First-principles data

Task: estimate the HSE06 result for the (110) surface of sphalerite (ZnS) (thickness t = 3.8 Å).
Answer: calculated bandgap 4.0 eV
Experiment gives bulk ZnS (sphalerite, F-43m) a band gap of 3.6 eV (at Γ).

Q: What does r2SCAN give for a neutral native oxygen interstitial in β′-MoO3 (P21/c) (calculated in a cell of 32 atoms)?
A: The max. displacement of host atoms is 0.800 Å.

Q: What does LDA give for a neutral magnesium-site vacancy (next to 1 S and 3 Te) in Mg2STe (P3m1) (supercell size: 36 atoms, reference: pure elements) (remark: doubtful: it includes the strain energy of another functional's geometry)?
A: The E_f is 3.8 eV.

Q: What does LDA give for a freestanding sheet of AlSe (C2/m) (4-layer)?
A: The electron affinity χ is 3.9 eV.

Task: estimate the AM05 result for Cl substituting for O (site 1 of 2) in BaZrO3 (I4/mcm) (16.7% Cl).
Answer: calculated largest eigenvalue gap in the neighborhood of the Fermi level 2.685 eV and calculated electronic gap between occupied and empty levels 0.000 eV
When undoped BaZrO3 (perovskite, Pm-3m) is measured, the band gap is 5.0 eV (powder, optical spectroscopy).

Task: estimate the PBE result for a neutral hafnium-site vacancy (site 4 of 4) in Zr4Hf4C3N5 (P1) (supercell size: 32 atoms, reference: pure elements) (remark: doubtful: it includes the strain energy of another functional's geometry).
Answer: E_f 5.5 eV

Task: estimate the PBEsol result for tin at the phosphorus position (site 4 of 5) in In6P5Sb (P1) (1 out of 15).
Answer: substitutional energy 1.4 eV

Q: What does SevenNet-0 (machine-learned potential) give for a neutral titanium-on-hafnium antisite (site 1 of 4) in TiHf4C2N3 (Cm) (supercell size: 30 atoms, reference: pure elements)?
A: The E_f is 0.3 eV.

Q: What does r2SCAN give for a sheet of Bi2Te2S (R-3m) (2 layers)?
A: The electron affinity χ is 4.5 eV.

Q: What does PBE give for Ga3AlN2As2 (P3m1)?
A: The lattice parameter a is 3.625 Å and the c-axis lattice parameter is 12.13 Å.

Q: What does PBEsol give for P substituting for O (site 2 of 3) in SnSi2O6 (C2) (1 in 24)?
A: The lattice parameter a is 9.113 Å, the unit-cell parameter b is 5.043 Å, the c-axis lattice parameter is 5.735 Å, the mean dopant–neighbour distance over the 2 closest atoms is 2.213 Å and the ΔV/V (per-atom volumes) is 3.297 %.

Q: What does MACE-MPA-0 (machine-learned potential) give for SnHfGe4Si2O16 (C2/m)?
A: The G_VRH is 126.7 GPa, the VRH Young's modulus is 317.6 GPa, the ω_max(Γ) of the simulation cell is 809.7 cm⁻¹, the formation energy referenced to the P2/m phases of SnGe2SiO8 and HfGe2SiO8 is 2.114 meV/atom, the Hill-averaged Poisson ratio is 0.254 and the longitudinal sound velocity vl (polycrystalline) is 7.834 km s⁻¹.

Task: estimate the PBEsol result for a neutral Si vacancy in Zr3Cu4Si2 (P31m) (27-atom cell).
Answer: DOS within ~0.4 eV of EF 0.530 states/eV per atom

Task: estimate the PBE result for a (010) film of HfTiSi2 (about 10 Å thick (on the ordered crystal's own axes), with Zr for the outermost Hf).
Answer: magnetic moment 0.1 μB/atom

Task: estimate the PBE+D3(BJ) result for a freestanding sheet of MoAsI (R3m) (2-layer).
Answer: cleavage energy 1.2 J m⁻²

Q: What does HSEsol give for a freestanding sheet of MoS2?
A: The calculated largest eigenvalue gap in the neighborhood of the Fermi level is 2.138 eV and the calculated electronic gap between occupied and empty levels is 2.138 eV.

Task: estimate the r²SCANh result for a neutral antimony-site vacancy in Ga4SbAs3 (P3m1) (calculated in a cell of 32 atoms) (remark: doubtful: the moment doesn't fit the electron count, so bands are partly filled on this k-mesh).
Answer: net magnetic moment of the simulation cell (spin only) 0.505 μB and highest spin moment of any atom 0.056 μB

Task: estimate the PBE result for bismuth at the palladium position in PdAg2O2 (C2/m) (1 out of 7).
Answer: lattice parameter a 5.507 Å, unit-cell parameter b 10.36 Å, c-axis lattice parameter 3.148 Å, mean dopant–neighbour distance over the 4 closest atoms 2.379 Å and ΔV/V (per-atom volumes) 3.616 %

Q: What does PBEsol give for AlGa4P2As3 (100) (I-4m2) (thickness t = 3.9 Å)?
A: The calculated min. direct gap is 1.605 eV.

Q: What does PBEsol give for ruthenium at the titanium position (site 2 of 2) in Ti3Sr2BaO9 (P-3m1) (1 out of 6) (remark: doubtful)?
A: The calculated largest eigenvalue gap in the neighborhood of the Fermi level is 0.600 eV.

Q: What does MACE-MPA-0 (machine-learned potential) give for LaRhSb (P-62m)?
A: The G_VRH is 29.56 GPa, the VRH Young's modulus is 79.98 GPa, the elastic stiffness coefficient c11 is 124.7 GPa, the elastic stiffness coefficient c12 is 73.00 GPa, the elastic stiffness coefficient c13 is 72.30 GPa and the elastic stiffness coefficient c33 is 129.8 GPa.

Task: estimate the HSE06@PBE result for 1T-HfS2.
Answer: calculated largest eigenvalue gap in the neighborhood of the Fermi level 1.754 eV and calculated electronic gap between occupied and empty levels 1.754 eV
Experimentally, it has a band gap of 2.06 eV (an indirect gap, at 20 K, by optical transmittance and thermoreflectance, on a single crystal).

Task: estimate the PBE result for CeB2C2 (P4/mbm).
Answer: atomic volume 11 Å^3/atom
Measurements on it find a volume of 11.19 Å³/atom (diffraction).

Q: What does PBE give for Cr2ZnO4 (I41/amd)?
A: The lattice parameter a is 5.960 Å and the c-axis lattice parameter is 8.291 Å.
As measured, it has a = 5.888, c = 8.309 Å (5.4 K, synchrotron X-ray powder diffraction).

Task: estimate the LDA result for zinc-blende SnC (110) (F-43m) (10.8 Å thick hydrogen-passivated film).
Answer: electron affinity χ 3.0 eV

Q: What does rVV10 give for the (110) surface of AlSb (F-43m) (11.0 Å film)?
A: The valence band maximum below the vacuum level is 4.9 eV.
Measurements on it find an ionisation energy of 5.22 eV ((110) face).

Task: estimate the PBEsol result for a neutral oxygen-site vacancy (next to 2 Al, 1 Cu and 1 In) in AlInCu2O4 (C2/m) (biaxially strained by -0.5% in the (001) plane (ordered-cell indices), supercell of 32 atoms).
Answer: mean radial displacement of the defect's first coordination shell (positive outward) -0.099 Å and max. displacement of host atoms 0.829 Å

Q: What does r²SCAN+rVV10 give for bismuth at the molybdenum position (site 1 of 3) in Mo2SSe3 (P-6m2) (1 out of 12) (remark: doubtful: it includes the strain energy of another functional's geometry)?
A: The substitutional energy is 5.0 eV.

Task: estimate the PBE result for Sn3GeO8 (I-42m).
Answer: ω_max(Γ) of the simulation cell 717.1 cm⁻¹

Q: What does PBE give for Al4GaP5 (100) (I-4) (thickness t = 8.6 Å)?
A: The electron affinity χ is 4.8 eV.

Task: estimate the SevenNet-0 (machine-learned potential) result for Nb3TaNa4O12 (Im-3m) (remark: doubtful: the cell and its end members may not have kept one structure).
Answer: formation energy referenced to the Pm-3m phases of NaTaO3 and NaNbO3 0.618 meV/atom

Task: estimate the PBEsol result for hafnium at the strontium position in Mg2Sr Laves phase (1 out of 12).
Answer: DOS within ~0.4 eV of EF 0.789 states/eV per atom